formula & space group & measured & theory & computed band gap [eV] \\
\hline
monoclinic lutetium indium fluoride (LuIn₂F₉) & No. 15 & - & HSE & 7.4 \\
orthorhombic sodium telluride (Na₂Te₂) & No. 55 & - & HSE & 0.7 \\
orthorhombic CuHgSeCl & No. 26 & - & HSE & 1.8 \\
rhombohedral CdZr(BO₃)₂ & No. 148 & - & DD-r2SCANH with spin-orbit coupling & 7.3 \\
monoclinic AcAsS & No. 11 & - & r2SCAN+D4 & 0.5 \\
orthorhombic sodium aluminum iodide (NaAlI₄) & No. 31 & - & r2SCAN+rVV10 & 3.8 \\
cubic lithium vanadium sulfide (Li₃VS₄) & No. 215 & - & HSE & 3.0 \\
rhombohedral cesium tin chloride (CsSnCl₃) & No. 167 & CsSnCl3 (Pm-3m): optical gap = 2.83 eV (at room temperature, by diffuse reflectance, on a powder) & HSE & 1.4 \\